Simulation summary

Experiment gives Ir2LaSi2 (I4/mmm) a volume of 17.18 Å³/atom (diffraction). Within DFT (PBEsol), ThCr2Si2-type Ir₂LaSi₂ is found to have a volume of 17 Å3/atom.